| Crystal | Symmetry | Theory | Remark | Computed band gap E_g [eV] | experiment |
|---|---|---|---|---|---|
| Y2Cu2Si3 | Cmcm, no. 63 | DFT (r2SCAN) | - | 0.00 | - |
| Sb3S4Cl | C2/m, no. 12 | hybrid DFT (HSE06) | - | 1.88 | - |
| CaBr4 | P-1 | hybrid DFT (HSE06) | - | 2.99 | - |
| Dy(OH)2Br | P21/m, no. 11 | r2SCANh | 4f levels left out | 5.15 | - |
| potassium tetrafluoropalladate(II) | C2/m, no. 12 | rev-vdW-DF2 | - | 2.00 | - |
| palmierite-type barium orthovanadate | - | hybrid DFT (HSE06) | - | 5.38 | band gap 3.8 eV (powder, diffuse reflectance) |
| Ag3Bi7S12 | C2/m, no. 12 | hybrid DFT (HSE06) | - | 1.13 | - |
| Gd3FeO6 | Cmc21, no. 36 | hybrid DFT (HSE06) | - | 4.35 | - |
| ThNiHg | Cmcm | DFT (r2SCAN) | - | 0.00 | - |
| Bi2FeS4 | Pnma | hybrid DFT (HSE06) | - | 1.91 | - |
| Bi2TiO5 | Cmc21, no. 36 | DD-r2SCANH with spin-orbit coupling | - | 4.20 | - |
| NdAgOS | P4/nmm, no. 129 | hybrid DFT (HSE06) | 4f levels left out | 2.24 | - |
| BaCa2(AsO4)2 | R-3 | QSGW | - | 8.48 | - |
| Gd3GaO6 | R-3, no. 148 | hybrid DFT (HSE06) | - | 5.47 | - |
| Au2InGaO4 | P-3m1, no. 164 | hybrid DFT (HSE06) | - | 0.89 | - |
| CdBeSi2N4 | I-4 | hybrid DFT (HSE06) | - | 4.40 | - |
| potassium metatitanate | Cmcm, no. 63 | hybrid DFT (HSE06) | - | 5.28 | - |
| CaPb2UO6 | P21/c, no. 14 | DFT (r2SCAN) | - | 1.91 | - |
| CsDyZnTe3 | Cmcm, no. 63 | hybrid DFT (HSE06) | 4f levels left out | 2.13 | band gap 2.12 eV (approximate value) |
| Sc4Ga4O11 | P1, no. 1 | hybrid DFT (HSE06) | - | 2.84 | - |
| ZnMnSn2O6 | R3, no. 146 | r2SCAN+U | - | 1.21 | - |
| RaMgF4 | Cmcm, no. 63 | hybrid DFT (HSE06) | - | 8.96 | - |
| Mg2NF | I41/amd, no. 141 | GW (G₀W₀@r2SCAN) | - | 4.64 | - |
| SmBS3 | Pna21, no. 33 | hybrid DFT (HSE06) | 4f levels left out | 3.32 | - |
| zinc indium telluride | P2/m, no. 10 | hybrid DFT (HSE06) | - | 1.08 | ZnIn2Te4 (β, chalcopyrite type): band gap 1.4 eV |
| CsSb2S4 | P-1, no. 2 | DD-r2SCANH with spin-orbit coupling | - | 2.18 | optical gap 2.05 eV (at an unstated temperature) |
| Mg2ZrO4 | P4122, no. 91 | DFT (r2SCAN) | - | 5.19 | - |
| Hf6ON2 | P-31m, no. 162 | DFT (r2SCAN) | - | 0.00 | - |
| CuGeAsTe | R3m, no. 160 | HSE06+D3 | - | 0.00 | - |
| LaPdSiH | P-6m2, no. 187 | hybrid DFT (HSE06) | - | 0.00 | - |
| tetraindium triselenide | Pnnm, no. 58 | r2SCANh | - | 0.99 | band gap 0.64 eV (orthorhombic, direct) |
| RbIn3S5 | P2/m, no. 10 | hybrid DFT (HSE06) | - | 2.15 | - |